We ran PET-MAD-S 1.6 (machine-learned potential) on GeSi5N8 (Pm) and found that its cell volume per atom is 10.7 Å3/atom. When layered LiCoO2 (No. 166) is calculated with DFT (PBE) (remark: without LO-TO splitting), the highest phonon wavenumber at q = 0 (without LO–TO splitting) is 569 cm^-1. Measurements on it find a highest zone-centre phonon of 594 cm⁻¹ (powder, Raman mapping). When PbGe (F-43m) is calculated with DFT (r2SCAN), the N(E) within ~0.2 eV of E_F is 0.140 states/eV per atom. We ran DFT (PBE) on α-NiS (initial space group P63mc) and found that its N(E) within ~0.2 eV of E_F is 0.668 states/eV per atom, its average Fermi velocity is 3.311 10⁵ m/s and its ΔE (vs. P-3m1 phase) is 0.00 meV per atom. We ran EAM (force field) on PtNi4 (R-3m) (-1% biaxial strain in the (0001) plane) and found that its cell volume per atom is 11.5 Å3/atom. When Ge3Si (P3m1) is calculated with DFT (PBE), the formation energy is 0.03 eV per atom. When Cd2HgZn3Se6 (P3m1) is calculated with HSE06@PBE, the calculated direct band gap is 1.057 eV. When SnSi4Ge5 (No. 119) is calculated with DFT (PBEsol) (remark: without LO-TO splitting), the highest phonon wavenumber at q = 0 (without LO–TO splitting) is 394 cm^-1. When PbSiGe2 (No. 156) (+1% (0001) biaxial strain) is calculated with PET-OMAD-S (machine-learned potential), the cell volume per atom is 26.4 Å3/atom. We ran DFT (r2SCAN) on KCdSb (No. 129) (uniaxial [110] strain of -1.5%) (remark: doubtful) and found that its lowest optical phonon frequency at Γ (imaginary shown as negative) is 22.86 cm^-1. We ran PET-MAD-S 1.6 (machine-learned potential) on NaLiFe2P2 (No. 99) (-1% (001) biaxial strain) and found that its strain energy is 1.549 meV per atom and its mean biaxial stress (tension positive) is -1.605 GPa. When HfZr3O8 (No. 38) (uniaxial [100] strain of +1.5%) is calculated with DFT (PBEsol) (remark: doubtful), the hole effective mass m_h* harmonically averaged over directions is 1.528 m₀.